First-principles data

Within r²SCAN, CdZn₄SeTe₄ in R3m (remark: doubtful) is found to have a κL,c(300 K) of 3.560 W m⁻¹ K⁻¹.
Ca₃Lu₄O₉ in R32 was studied in HSE06, where its computed minimum vertical band gap equals 5.087 eV.
RbLi₂TeF in P4/mmm was studied in WC, where its computed E_gap equals 1.4 eV.
Within r²SCAN, γ-TeO₂ in P2₁2₁2₁ (-3.6% uniaxial strain along [100]) is found to have an εs of 16. Measurements on unstrained TeO2 (P41212) find a static permittivity of 23.4 (single crystal, 298 K).
BaCe₂Se₃ in P3̄m1 was studied in HSE06 (remark: doubtful), where its atomic volume equals 30 Å3/atom.
TaPt in P4/mmm was studied in LDA, where its elastic stiffness constant C13 equals 204.9 GPa, its elastic stiffness constant C33 equals 486.1 GPa, its elastic stiffness constant C44 equals 177.1 GPa, its ν_VRH equals 0.295, its longitudinal wave velocity of the polycrystalline aggregate equals 4.836 km s⁻¹ and its S-wave velocity of the polycrystalline material equals 2.606 km s⁻¹.
Within LDA, Zn5S4Se in I-4 is found to have a formation energy per atom of -0.9 eV atom⁻¹.
Within PBEsol, ZrTaIr₂ in Pm (remark: without LO-TO splitting) is found to have a top zone-centre optical mode of 207 1/cm.
Within SevenNet-0 (machine-learned potential), CoPt₅ in P6̄2m is found to have a formation energy per atom of 0.0 eV atom⁻¹.
ZrIrPtZn in I4̄m2 was studied in BEEF-vdW, where its formation energy per atom equals -0.8 eV atom⁻¹.
Within rev-vdW-DF2, Hg₃ZnSeTe₃ in Pmm2 (+2.4% biaxial strain in the (001) plane) is found to have a strain energy of 4.060 meV per atom and a ⟨σ∥⟩ (tension positive) of 0.753 GPa.
Within sX-LDA, wurtzite BeO in P6₃mc is found to have a computed E_gap of 9.4 eV. As measured, BeO (P63mc) has a band gap of 10.4 eV.
AgSb3S6 in P-1 (on the lattice of AgBi3S6) was studied in HISS, where its density of states within about 0.2 eV of the Fermi energy equals 0.196 states/eV per atom.
Be2Zn2TeS3 in Pm was studied in r²SCAN, where its mean Te–neighbor distance (4 nearest neighbors) equals 2.447 Å and its mean S–neighbor distance (4 nearest neighbors) equals 2.265 Å.
Within r²SCAN, Bi₂SeO₆ in Ccce is found to have an electron effective mass m* of 0.49 m_0.
Within TPSS, Ag₂AuTlTiS₄ in P4̄2m is found to have an atomic volume of 26 Å3/atom.
Fe₅Ni in P4/mmm (-3% uniaxial strain along [001]) was studied in PBEsol (remark: not the ground state), where its atomic volume equals 11 Å3/atom.
Within PBEsol, CaPtN in P4/mmm is found to have an elastic stiffness constant C13 of 57.95 GPa, an elastic stiffness constant C33 of 642.1 GPa, an elastic stiffness constant C44 of 31.85 GPa, a Drude plasma energy ħω_p averaged over directions of 5.658 eV, a bare in-plane plasma frequency ωp,ab of 1.992 eV and a Drude ħω_p (c-axis component) of 9.386 eV.
Within HSE06, WInO₄ in Cmmm (+3% biaxial strain in the (001) plane) is found to have a computed E_gap of 0.0 eV.
InTe in Cm was studied in HSE06+D3, where its atomic volume equals 36 Å3/atom. Experiment gives InTe (Fm-3m) a volume of 29.22 Å³/atom (diffraction).
Within PBEsol, Rb₂Ag₂TiSe₄ in C222 is found to have an electron effective mass m* of 0.79 m_0.
Within BLYP, Sn₄SSeTe₂ in R3m (on the lattice of Pb4SSeTe2) is found to have a computed minimum vertical band gap of 0.635 eV.
Ni6TaSb in Cmmm was studied in vdW-DF2, where its formation energy per atom equals -0.1 eV atom⁻¹.
Within PET-MAD-S 1.6 (machine-learned potential), In4NAs2Bi in P3m1 (remark: without LO-TO splitting) is found to have a top zone-centre optical mode of 489 1/cm.